Computed values

When Zr2VMo2 [R-3m] is calculated with BLYP, the ΔH_f is 0.05 eV per atom.
We ran mBJ on anatase-type ZrO2 [I41/amd] (+1.2% biaxial strain in the (110) plane) and found that its theoretical energy gap is 4.87 eV. Experimentally, ZrO2 (phase not stated) has a band gap of 5.8 eV (gate oxide).
We ran PET-OMat-S (machine-learned potential) on tetragonal PdCoMn4Ti6 [I4/mmm, #139] and found that its lowest Γ-point phonon frequency excluding acoustic modes (imaginary reported as negative) is 90.45 cm⁻¹.
When rhombohedral Mo6Ta [R-3m, #166] (biaxially strained by -1% in the (0001) plane) is calculated with r2SCAN, the lowest Γ-point phonon frequency excluding acoustic modes (imaginary reported as negative) is 158.0 cm⁻¹.
We ran r2SCAN on Ga2Al3P3As2 [R3m] (+1% biaxial strain in the (0001) plane) and found that its V/N is 21.7 Å3/atom.
We ran HSE06 on cubic GaCo4Lu [F-43m, #216] (remark: without LO-TO splitting) and found that its top zone-centre optical mode is 324 cm⁻¹.
We ran PBEsol on BaAg2Pb2 [I4/mmm] (remark: without LO-TO splitting) and found that its top zone-centre optical mode is 129 cm⁻¹.
We ran MACE-MPA-0 (machine-learned potential) on rhombohedral InSrB2O6 [R-3, #148] and found that its K_0 is 88 GPa.
When Co4Pd [Immm] is calculated with PET-OMat-S (machine-learned potential), the K_0 is 160 GPa.
We ran r2SCAN+D3(BJ)-ATM on tetragonal CuRuMo2 [P4mm, #99] and found that its electronic density of states near the Fermi level (within about 0.2 eV) is 0.936 states/eV per atom and its avg. Fermi velocity v_F is 2.724 10⁵ m/s.
We ran PBEsol on B2 AgY (remark: doubtful: two programs disagree under PBEsol) and found that its e-ph coupling constant is 0.321.
When rhombohedral MoMnF6 [R-3, #148] is calculated with PBEsol, the net magnetic moment μ is 0.88 μ_B/atom.
When ZnCN2 [R-3m] (-1.6% biaxial strain in the (11-20) plane) is calculated with PBEsol+U, the V/N is 9.9 Å3/atom. Measurements on unstrained ZnCN2 (I-42d) find a volume of 13.16 Å³/atom (293 K, diffraction).
We ran PBEsol on GeSi5C5Sn [P3m1] (-0.8% biaxial strain in the (0001) plane) and found that its V/N is 12.4 Å3/atom.
We ran LDA on tetragonal Li2KCsSe2 [P4mm, #99] and found that its direction-averaged hole mass m_h (harmonic mean) is 0.820 m_e.
When Ga2AlPAs2 [I-4m2] (-0.8% biaxial strain in the (001) plane) is calculated with r2SCAN, the E_strain is 1.248 meV per atom and the average of the two in-plane principal stresses (tension taken as positive) is -1.077 GPa.
When orthorhombic Zn3HgSeS3 [Pmm2, #25] is calculated with PET-OMat-S (machine-learned potential), the Debye characteristic temperature from elastic data is 268.1 K.
When rhombohedral AlSc2Bi2N5 [R3m, #160] is calculated with r2SCAN+rVV10 (remark: doubtful: it includes the strain energy of another functional's geometry), the ΔH_f is -0.75 eV per atom.
We ran PET-MAD-S 1.6+D3(BJ) (machine-learned potential) on CdAlBiTe [Cm] and found that its V/N is 33.1 Å3/atom.
We ran r2SCAN on orthorhombic Al5NAs4 [Imm2, #44] (with the lattice vectors of Ga5NAs4) and found that its mean nearest-neighbour (NN) spacing is 2.248 Å and its Al-site bond distance averaged over the first neighbor shell is 2.300 Å.
We ran r2SCAN on TaMo2SiC4 [P3m1] and found that its density is 7.445 g cm⁻³, its mean nearest-neighbour (NN) spacing is 1.989 Å, its lattice parameter a is 3.375 Å and its average distance from the Ta site to its 4 nearest neighbors is 2.061 Å.
When tetragonal AuK3I2 [I4/mmm, #139] is calculated with r2SCAN, the electron band mass is 0.65 m_e.
We ran SevenNet-0 (machine-learned potential) on tetragonal TiSi5Mo2Ru4 [I4/mmm, #139] and found that its ΔH_f is -0.69 eV per atom.
When Mg2As2S4BrCl [Cm] is calculated with r2SCAN, the lowest Γ-point phonon frequency excluding acoustic modes (imaginary reported as negative) is 55.16 cm⁻¹, the mean electronic dielectric constant ε_∞ is 6.013 and the polarization-averaged long-wavelength refractive index is 2.452.
We ran HSE12s on monoclinic BiCd3ClI2 [Pm, #6] (remark: without LO-TO splitting) and found that its top zone-centre optical mode is 182 cm⁻¹.
We ran r2SCAN on PtPbPO6 [P312] (on the lattice of PtPbAsO6) and found that its electronic density of states near the Fermi level (within about 0.2 eV) is 0.686 states/eV per atom.
We ran HSE06+BSE on rhombohedral TaLaPb2O6 [R-3, #148] and found that its refractive index n at 589 nm with electron-hole interaction is 2.578.
When monoclinic Ge3Sn3Se2Te4 [C2/m, #12] is calculated with HSE06, the theoretical energy gap is 0.30 eV.
When rhombohedral Zn2Be2CdSe5 [R3m, #160] is calculated with SevenNet-l3i5 (machine-learned potential), the K_0 is 57 GPa.
We ran PET-OMAD-S (machine-learned potential) on tetragonal ZrHf2GeO8 [I-4, #82] and found that its energy of mixing ΔE_mix (reference states: Zr3GeO8 and Hf3GeO8, both in space group I-42m) is 0.032 meV per atom.
We ran optB86b-vdW on tetragonal Cu4Lu4O4SSe3 [P4mm, #99] and found that its direction-averaged hole mass m_h (harmonic mean) is 0.514 m_e.
We ran r2SCAN on monoclinic InBiS3 [P21/m, #11] and found that its theoretical lowest direct band-gap energy E_dir is 1.927 eV. In the lab, InBiS3 (Pnma) shows a band gap of 1.3 eV (film, 500 nm, optical absorption).